1. wurtzite indium arsenide (P63mc): r2SCAN+rVV10 volume 28.1 Å3/atom; vs experiment: InAs (F-43m): volume 27.79 Å³/atom (diffraction)
2. orthorhombic HfZr2N (C2221): r²SCAN E_f -1.04 eV per atom
3. cubic CsBaCoF6 (F-43m): r2SCAN+U largest squared coupling factor of the longitudinal thickness mode 3.4 %, piezoelectric charge coefficient d33 along the direction of its maximum 15.7 pC/N, maximum longitudinal piezoelectric constant e33 0.50 C/m², largest transverse piezoelectric stress coefficient e31,f of a film clamped in plane 0.56 C/m², maximum longitudinal piezoelectric voltage coefficient 127.0 mV m/N, maximum energy harvesting figure of merit e31,f²/ε 2.7 GPa
4. monoclinic Nb6C5: r²SCAN r2SCAN electron-phonon resistivity at 300 K in the lowest-resistivity direction, including any SOC correction 28.55 uOhm cm
5. tetragonal Ca5Si3 (I4/mcm): r²SCAN crystal density 2.19 g/cm^3, signed distance to the hull of all other phases (positive above) -4 meV per atom, cohesive energy per atom 3.62 eV per atom, density of states at the Fermi level 0.25 per eV per atom; vs experiment: density 2.22 g/cm³ (Cr5B3 type, single crystal, X-ray density)
6. hexagonal Cs6PbSe4 (P63mc): r2SCAN+rVV10 K0 14 GPa
7. (111)-oriented Heusler Ni2TaGa surface, treated as non-magnetic: r²SCAN electron work function 4.88 eV
8. Pd6Ag3Ge (P21/m): r²SCAN width of the spectral range with hyperbolic behavior 0.00 eV, C* 5.1, lightness L* 82, redness (a*) 0.00, colour coordinate b* 5, lowest plasma energy Ep over electric-field directions 4.03 eV
9. tetragonal BaCdPF (P4/nmm), temperature: 300, carriers: electrons, doping: 19: r²SCAN n-type power factor anisotropy at 300 K (AMSET, best-axis peak over worst-axis value at the same doping) 13.8, maximum n-type thermoelectric figure of merit at 300 K for an assumed κL 0.13, electron deformation potential 3.2 eV, clamped-ion permittivity ε∞ used for AMSET transport calculations 6.5, static relative permittivity supplied to AMSET 17.4
10. LaMgAl3 (I-4m2): r²SCAN modulus of elasticity in shear 42 GPa, Young's modulus E 103 GPa
11. monoclinic InGa2As3 (Cc): DD-RSH-CAM with spin-orbit coupling computed energy by which the lowest direct gap exceeds the band gap with the DD-RSH-CAM functional 0.00 eV
12. monoclinic CaGa2O4 (calcium gallate) (P21/c): r²SCAN volume 13.2 Å3/atom; vs experiment: volume 13.29 Å³/atom (diffraction)
13. ScTi2N (Cmmm): r²SCAN r2SCAN resistivity of a square wire of width 8 nm at 300 K, including any spin-orbit correction 36.2 uOhm cm, τ_Drude (300 K, r2SCAN, SOC-corrected where applicable) 11.1 fs, electrical resistivity due to phonon scattering at 77 K in the Ziman approximation, using r2SCAN with any correction for spin-orbit interaction 2.78 uOhm cm, plasma energy ħω_p calculated with r2SCAN, including any SOC shift 3.72 eV, phonon-limited TCR at 300 K (r2SCAN, including any SOC correction) 0.418 % per K, ratio of the resistivity along the least conductive direction to that along the most conductive 1.47
14. cubic Y4Ge3 (I-43d): GGA-PBEsol E_f -0.94 eV per atom
15. Cu2CdSiTeS3 (Cm): r²SCAN r2SCAN electron-phonon coupling constant λ at a doping of 0.05 holes per atom 0.141, Allen–Dynes log-average phonon frequency (0.05 holes/atom, r2SCAN) 15.1 meV, r2SCAN superconducting transition temperature from anisotropic theory with 0.05 holes per atom 0.0 K, r2SCAN Tc for p-type doping of 0.05 holes per atom 0.0 K
16. monoclinic Pr2W3O12 (C2/c): Meep, on r2SCAN with the gap of HSE06 extinction ratio of the wire-grid polariser at a wavelength of 193 nm 21.3 dB, 193 nm transmittance as a wire-grid polarizer 24 %
17. tetragonal HgSnAs2 (I-42d): HSE06 with spin-orbit coupling where it matters, at 300 K hole density-of-states effective mass (HSE06) 0.47 m0
18. monoclinic Ir2BrCl5 (Cm): r²SCAN E_f -0.67 eV per atom
19. trigonal Ba3CdNb2O9 (barium cadmium niobate) (P-3m1): r²SCAN volume 14.6 Å3/atom
20. Ru3GaGe2 (P-3m1): phonons alone in r2SCAN, at 300 K r2SCAN electron mean free path at 300 K 13.9 nm
21. (010)-oriented monoclinic ZnBe2Se3 surface (Cc): r²SCAN surface energy σ 0.49 J m-2
22. monoclinic CuZnGaSe3 (Cm): r²SCAN modulus of elasticity in shear 31 GPa, Young's modulus E 80 GPa
23. Co2TiGe (Fm-3m): r2SCAN, from the optical spectrum Drude plasma frequency 2.95 eV
24. (10-17)-oriented rhombohedral Ga3S surface (R-3m): r2SCAN+rVV10 (remark: perhaps lowered by a distortion) surface energy σ 0.52 J m-2
25. (11-20)-oriented rhombohedral Sc3MgRh4 surface (R-3m): r²SCAN surface energy σ 1.84 J m-2
26. rhombohedral Ba2CdTeO6 (R-3): r2SCANh (remark: without LO-TO splitting) highest Γ-point phonon frequency 751 cm⁻¹; vs experiment: Ba2CdTeO6 (Fm-3m): highest zone-centre phonon 745 cm⁻¹ (powder, Raman)
27. orthorhombic TiSn3O8 (Immm): a calculation of effective masses (r2SCAN on HSE06's structure, without spin-orbit coupling) energy separation to the next band at the valence band maximum 0.69 eV
28. Sc6SbSe4 (Cmcm): r2SCAN+rVV10, for the best-conducting or the mean polarisation (remark: above a zero of ε1 at 2.11 eV that is too damped to count) ħω_p of the lowest plasmon (most conductive polarisation or polarisation average) 17.54 eV
29. monoclinic DySb3S6 (P21/m): r2SCAN+rVV10 E_f -0.85 eV per atom
30. tetragonal Li2BeGeSe4 (I-4): r²SCAN volume 21.6 Å3/atom
31. (130)-oriented orthorhombic YGaN2 surface (Pmc21): r²SCAN surface energy σ 1.30 J m-2
32. tetragonal Ag2HgGeTe4 (I-4): Boltzmann equation in r2SCAN+rVV10 ratio of coherence conductivity κc to total lattice thermal conductivity κL at 300 K (BTE with the r2SCAN functional) 24.00 %, ratio of κL in the most conductive direction to that in the least conductive at 300 K (Boltzmann transport, r²SCAN) 1.43, minimum principal component of κph(300 K) from the BTE at the r²SCAN level 0.32 W m-1 K-1, r2SCAN BTE mode-averaged phonon linewidth normalized by frequency at 300 K 7.30 %, κl,avg (300 K, phonon BTE, r2SCAN) 0.41 W m-1 K-1